compound  symmetry  case  measured  theory  result
TaIrCo₂  P4/mmm  -  -  DFT-PBEsol  resistivity times mean free path, ρλ (mean over directions) 9.883 10⁻¹⁶ Ω m²; resistivity times mean free path, ρλ (in the basal plane) 10.81 10⁻¹⁶ Ω m²; resistivity times mean free path, ρλ (along c) 8.434 10⁻¹⁶ Ω m²; Poisson's ratio (Hill average) 0.267; longitudinal speed of sound in a polycrystal 5.685 km/s; transverse speed of sound in a polycrystal 3.207 km/s
TiTaCN  P4/mmm  -  -  DFT-PBE  resistivity times mean free path, ρλ (mean over directions) 7.177 10⁻¹⁶ Ω m²; resistivity times mean free path, ρλ (in the basal plane) 7.248 10⁻¹⁶ Ω m²; resistivity times mean free path, ρλ (along c) 7.040 10⁻¹⁶ Ω m²; Poisson's ratio (Hill average) 0.234; longitudinal speed of sound in a polycrystal 7.429 km/s; transverse speed of sound in a polycrystal 4.379 km/s
B2 RhAl  -  -  -  DFT-PBEsol  resistivity times mean free path, ρλ (mean over directions) 17.09 10⁻¹⁶ Ω m²
NiRhCo₂  P3m1  -  -  DFT-PBEsol  resistivity times mean free path, ρλ (mean over directions) 6.739 10⁻¹⁶ Ω m²; resistivity times mean free path, ρλ (in the basal plane) 5.834 10⁻¹⁶ Ω m²; resistivity times mean free path, ρλ (along c) 9.775 10⁻¹⁶ Ω m²
IrRu2Co  P-6m2  -  -  DFT-PBEsol  resistivity times mean free path, ρλ (mean over directions) 5.606 10⁻¹⁶ Ω m²; resistivity times mean free path, ρλ (in the basal plane) 5.199 10⁻¹⁶ Ω m²; resistivity times mean free path, ρλ (along c) 6.644 10⁻¹⁶ Ω m²
Ti₂CN  P4/mmm  -  Ti2CN (alloy, Fm-3m): Poisson's ratio = 0.17 (sound velocity)  DFT-PBE  resistivity times mean free path, ρλ (mean over directions) 9.332 10⁻¹⁶ Ω m²; resistivity times mean free path, ρλ (in the basal plane) 9.442 10⁻¹⁶ Ω m²; resistivity times mean free path, ρλ (along c) 9.118 10⁻¹⁶ Ω m²; Poisson's ratio (Hill average) 0.199; longitudinal speed of sound in a polycrystal 10.18 km/s; transverse speed of sound in a polycrystal 6.237 km/s
PtZn  P4/mmm  on the lattice of NiZn  -  DFT-PBE  resistivity times mean free path, ρλ (mean over directions) 9.527 10⁻¹⁶ Ω m²; resistivity times mean free path, ρλ (in the basal plane) 11.81 10⁻¹⁶ Ω m²; resistivity times mean free path, ρλ (along c) 6.870 10⁻¹⁶ Ω m²; Poisson's ratio (Hill average) 0.360; longitudinal speed of sound in a polycrystal 5.809 km/s; transverse speed of sound in a polycrystal 2.717 km/s
ZrWSi  P3m1  -  -  DFT-PBE  resistivity times mean free path, ρλ (mean over directions) 15.43 10⁻¹⁶ Ω m²; resistivity times mean free path, ρλ (in the basal plane) 12.74 10⁻¹⁶ Ω m²; Poisson's ratio (Hill average) 0.388; longitudinal speed of sound in a polycrystal 4.615 km/s; transverse speed of sound in a polycrystal 1.976 km/s; elastic Debye temperature 252.4 K